First-principles data

calcite lutetium orthoborate ((0001) in-plane biaxial strain of -2%) was studied in r2SCAN meta-GGA, where its cell length a equals 4.829 Å, its c-axis lattice parameter equals 16.59 Å, its crystal density equals 6.951 g cm⁻³, its mean NN distance equals 1.543 Å, its smallest first-neighbour distance of oxygen equals 1.374 Å and its largest O–ligand distance in the first coordination shell equals 1.374 Å. Experiment gives unstrained LuBO3 (R-3c) a = 4.914, c = 16.21 Å (powder diffraction). Experiment gives unstrained LuBO3 (phase not stated) a density of 6.9 g/cm³.
Within r2SCAN meta-GGA, AsLaTe (space group Pnma) ((001) in-plane biaxial strain of +3.6%) is found to have a cell length a of 8.220 Å, a unit-cell edge length b of 4.350 Å, a c-axis lattice parameter of 10.15 Å, a crystal density of 6.251 g cm⁻³, a mean NN distance of 3.045 Å and a smallest first-neighbour distance of lanthanum of 3.164 Å. As measured, AsLaTe (Pnma) has a = 7.835, b = 4.172, c = 10.299 Å (153 K, diffraction, on the paper's own axes).